First-principles data

- LaN<sub>3</sub>O<sub>6</sub> in No. 160, -3.6% biaxial strain in the (0001) plane: B3LYP computed band gap E<sub>g</sub> 4.50 eV
- zinc-blende GaN in F-43m, at 4 GPa: GGA-PBEsol computed band gap E<sub>g</sub> 1.86 eV [experimental value: GaN (zincblende, F-43m) at ambient pressure: band gap 3.3 eV (0 K)]
- NiCl2 in P-3m1: HSEsol computed band gap E<sub>g</sub> 3.85 eV [experimental value: NiCl2 (R-3m): band gap 4.7 eV]
- Ta5VC6 in P-3m1, +3% uniaxial strain along [11-20], other dimensions held: vdW-DF-cx computed band gap E<sub>g</sub> 0.00 eV
- 2H-tungsten telluride: r2SCAN+rVV10 computed band gap E<sub>g</sub> 0.97 eV [experimental value: WTe2 (6-layer polytype, Pmn21): band gap 0.03 eV (film, doped, 2 layers, 10 K, ARPES)]
- zinc-blende gallium(III) phosphide in No. 216, +2.4% biaxial strain in the (001) plane: HSE06@PBE computed band gap E<sub>g</sub> 1.91 eV [experimental value: unstrained GaP (F-43m): band gap 2.26 eV (300 K)]
- BAs (boron monoarsenide) in No. 186, on the lattice of BP: HSE06@PBE computed band gap E<sub>g</sub> 1.19 eV [experimental value: unstrained BAs (zincblende, F-43m): band gap 1.82 eV]
- Hf<sub>2</sub>TiGeO<sub>8</sub> in No. 10: DFT-LDA computed band gap E<sub>g</sub> 2.09 eV
- Ga<sub>6</sub>PAs<sub>2</sub>Sb<sub>3</sub> in No. 156: GGA-PBE computed band gap E<sub>g</sub> 0.00 eV
- BN (boron nitride), two-dimensional crystal, +1.2% uniaxial strain along a shortest lattice vector: r2SCAN meta-GGA computed band gap E<sub>g</sub> 5.24 eV
- Sr2CaTi3O9 in P4/mmm, at 4.5 GPa: AM05 computed band gap E<sub>g</sub> 1.85 eV
- rock-salt BaSe in Fm-3m: GW (G0W0@LDA) computed band gap E<sub>g</sub> 2.83 eV [experimental value: band gap 3.42 eV (NaCl structure, 2 K, indirect, X-Gamma)]
- rhombohedral Bi in R-3m: optB86b-vdW computed band gap E<sub>g</sub> 0.00 eV [experimental value: smallest direct gap 0.01 eV (0 K, L-point gap of a semimetal, indirect band overlap)]
- TiS<sub>2</sub> (titanium(IV) sulfide) in No. 164, +2.4% uniaxial strain along [1-100]: DFT-LDA computed band gap E<sub>g</sub> 0.00 eV [experimental value: unstrained TiS2 (CdI2 type, P-3m1): band gap 0.3 eV (single crystal)]
- PbSe (lead(II) selenide), two-dimensional crystal: HSE06 hybrid DFT computed band gap E<sub>g</sub> 1.70 eV
- CoNiO<sub>2</sub> in No. 10, -2% biaxial strain in the (010) plane: GGA-PBE (remark: doubtful: the run may have ended in a false, metastable or unconverged electronic or spin state) computed band gap E<sub>g</sub> 0.00 eV
- monoclinic lithium metazirconate, +1% biaxial strain in the (001) plane: HSE06@PBE computed band gap E<sub>g</sub> 5.85 eV [experimental value: unstrained Li2ZrO3 (C2/c): smallest direct gap 5.5 eV (powder, UV-vis diffuse reflectance)]
- CaBiS<sub>2</sub>F in No. 129: r2SCAN+D4 (remark: doubtful: the k-points may have missed a band edge, or a crossing of bands) computed band gap E<sub>g</sub> 1.01 eV
- Na3GaF6 in Fm-3m: GGA-PBEsol computed band gap E<sub>g</sub> 5.34 eV
- MgCuPCl in No. 25, +0.75% uniaxial strain along [100]: GGA-PBEsol computed band gap E<sub>g</sub> 0.00 eV
- Zr4S5Se3, sheet, +3.2% biaxial strain in its plane: HSE06@PBE computed band gap E<sub>g</sub> 1.99 eV
- MgScAlO<sub>4</sub> in No. 160, at 4 GPa: AM05 computed band gap E<sub>g</sub> 4.50 eV
- Cs<sub>3</sub>ZnBr<sub>5</sub> in No. 140, -3% biaxial strain in the (001) plane: HSE06@PBE computed band gap E<sub>g</sub> 4.95 eV
- BaSnO<sub>3</sub> (barium tin oxide) in No. 65, on the lattice of PbSnO3: HSE06@PBE computed band gap E<sub>g</sub> 2.28 eV [experimental value: unstrained BaSnO3 (perovskite, Pm-3m): band gap 3.1 eV]
- SnSi<sub>6</sub>Ge<sub>7</sub> in No. 5, +1% biaxial strain in the (100) plane: HSE06@PBE computed band gap E<sub>g</sub> 0.89 eV
- ordered Sc<sub>0.75</sub>In<sub>0.25</sub>N in No. 65, -2% uniaxial strain along [001]: GW (G0W0@PBE) computed band gap E<sub>g</sub> 1.71 eV
- ordered Hf<sub>0.5</sub>Zr<sub>0.5</sub>O<sub>2</sub> in No. 115: GW (G0W0@PBE) computed band gap E<sub>g</sub> 5.92 eV
- ordered Ga<sub>0.4</sub>Al<sub>0.6</sub>As in No. 119: HSE06 hybrid DFT computed band gap E<sub>g</sub> 1.82 eV
- ordered Hf<sub>0.5</sub>Ti<sub>0.5</sub>S<sub>2</sub> in No. 164, +1% biaxial strain in the (0001) plane: HSE06 hybrid DFT computed band gap E<sub>g</sub> 0.84 eV
- TiNbGa2 in Pmmm: DFT-LDA computed band gap E<sub>g</sub> 0.00 eV
- NiAs-type RhBi in No. 194: DFT-LDA computed band gap E<sub>g</sub> 0.00 eV [experimental value: band gap 0 eV (B8_1, a metal, no gap)]
- CsRbPb<sub>2</sub>I<sub>6</sub> in No. 123: r2SCAN meta-GGA computed band gap E<sub>g</sub> 1.59 eV